crystal, symmetry, system, theory, remark, formation energy per atom [eV per atom], experiment
K6SO5, P31m, -, PBE+D2, doubtful: it includes the strain energy of another functional's geometry, -1.16, -
tetragonal CdCl2 (cadmium chloride), P-4m2, "freestanding sheet, 1-layer-thick film", r2SCAN+D3(BJ), -, -1.24, -
hexagonal intermetallic WPb2, P6_222, -, PBE, -, 1.10, -
C11b tungsten disilicide, -, -, PET-OMAD-S (machine-learned potential), -, -0.44, "formation enthalpy = -91.8 kJ/mol, or -0.317 eV/atom"
monoclinic Ti2Tl2AsPSe10, Cm, -, PBE, -, -0.54, -
orthorhombic lithium bismuth antimonide Li9BiSb2, Immm, -, r2SCAN, -, -0.70, -
CsCl-type RuTi, -, -, r2SCAN, -, -0.85, formation enthalpy = -154 kJ/mol (calorimetry)
tetragonal ScSiGeNbO8, I-4m2, -, LDA, -, -2.98, -
hexagonal TaTe2 (tantalum ditelluride), P6_3/mmc, -, PET-OMat-S (machine-learned potential), doubtful: it includes the strain energy of another functional's geometry, -0.32, -
triclinic Si3GeAs4O2, P1, -, MACE-MPA-0 (machine-learned potential), -, -0.66, -
monoclinic sodium titanium oxide Na2TiO3, C2/c, -, r2SCAN+D3(BJ), doubtful: it includes the strain energy of another functional's geometry, -2.72, Na2TiO3 (phase not stated): formation enthalpy = -1591.2 kJ/mol (298 K)
GdYAl2O6, R32, -, MACE-MPA-0 (machine-learned potential), -, -3.43, -
orthorhombic GeSc2Se3S, Imm2, -, PET-OMAD-S (machine-learned potential), -, -1.27, -
Cs3KAg2SbBi, Pm, -, LDA, doubtful: it includes the strain energy of another functional's geometry, -0.33, -
orthorhombic hafnium tantalum silicide HfTaSi, Amm2, -, PET-OMat-S (machine-learned potential), -, -0.31, -
hexagonal titanium gallium arsenide Ti2GaAs3, P-6m2, -, PBE, -, -0.51, -
trigonal barium zirconium tin oxide Ba3ZrSn2O9, P-3m1, -, PBEsol, -, -2.68, -
orthorhombic intermetallic NbPt2Al3, Pmc2_1, -, MACE-MPA-0 (machine-learned potential), doubtful: it relaxed to a cell whose proportions differ from the given one's by over 8%, -0.70, -
tetragonal molybdenum tungsten oxide MoWO6, P4mm, -, PBE, -, -2.04, -
Mg3CdZn4O8, P3m1, -, PBEsol, -, -1.88, -
tetragonal gallium aluminum phosphide Ga2AlP3, I-4m2, -, PBE, doubtful: it includes the strain energy of another functional's geometry, -0.49, -
monoclinic Cd8Te3Se5, Cm, -, PW91, doubtful: it includes the strain energy of another functional's geometry, -0.56, -
WMoS4, -, sheet, PBEsol, -, -0.95, -
monoclinic hafnium titanium telluride Hf3TiTe8, P2/m, -, r2SCAN+rVV10, doubtful: it includes the strain energy of another functional's geometry, -0.91, -
monoclinic TiHfGe2Si2, C2, -, r2SCAN, doubtful: it includes the strain energy of another functional's geometry, -0.41, -
rhombohedral AlBiLaScO6, R3, -, r2SCAN, doubtful: it includes the strain energy of another functional's geometry, -3.09, -
tetragonal barium calcium lead oxide Ba2CaPbO, P4/mmm, -, PBE, -, -1.36, -
hexagonal Ti2CS, P6_3/mmc, -, PBEsol, -, -1.40, -
rhombohedral Sn3SSe5, R3, -, PET-MAD-S 1.6+D3(BJ) (machine-learned potential), -, -0.46, -
Sr2HfTiO6, I4/m, -, PBEsol, -, -3.33, -
orthorhombic Nb2O5 (niobium pentoxide), Pmmn, -, MACE-MPA-0+D3(BJ) (machine-learned potential), -, -2.70, Nb2O5 (phase not stated): formation enthalpy = -1940 kJ/mol (298 K)
hexagonal Au3Ca3PSb2, P-6, -, PET-OMat-S (machine-learned potential), -, -0.77, -